Simulation summary

Ta3Al2 in P4/mbm, (100) surface, 10.4 Å film; DFT-HSE06; density of states within about 0.2 eV of the Fermi level 0.489 states/eV per atom
zirconium monosulfide (ZrS) in P4/nmm; SOGGA; volume 17.1 Å³ per atom [lab value: volume = 19.88 Å³/atom (diffraction)]